Computed values

Crystal, Space group, System, observed, Theory, Result
orthorhombic PbCsBr3, -, "(010) surface, 6.8 Å film", -, GGA-PBEsol, calculated bandgap 3.42 eV
ordered Ga0.6Al0.4As0.2Sb0.8, Imm2, "(100) surface, 8.6 Å film", -, GGA-PBE, ionization potential 4.68 eV
InP, -, -, bulk modulus = 71 GPa (from measured elastic constants), DFT-LDA, B0 71 GPa
Mg6TeSeO12, R-3, -, -, MACE-MPA-0+D3(BJ) (machine-learned potential), B0 140 GPa